CuIn5Te8 (C2) was studied in HSE, where its computed E_g equals 0.96 eV. In the lab, CuIn5Te8 (alloy, I-42m) shows a band gap of 0.94 eV (UV-vis absorption).
Within HSE, Rb2HgSnTe4 (I-42m) is found to have a computed E_g of 1.41 eV.
Within r²SCAN+rVV10, CaScBi (P4/nmm) is found to have a computed E_g of 0.00 eV.
SrAl2O4 (P21) was studied in DD-RSH-CAM with spin-orbit coupling, where its computed E_g equals 8.36 eV. Measurements on SrAl2O4 (P21) find an optical gap of 6.5 eV (onset of fundamental absorption in VUV spectra).
Within HSE06+D3, GeTe7S16 (R-3m) is found to have a computed E_g of 0.77 eV.
Within HSE, AgHg2AlSe4 (I-42m) is found to have a computed E_g of 0.99 eV.
Within DD-r²SCANH with spin-orbit coupling, Cd2TeSe (P-4m2) is found to have a computed E_g of 1.39 eV.
LaPt12B6 (Cmc21) was studied in r²SCAN, where its computed E_g equals 0.00 eV.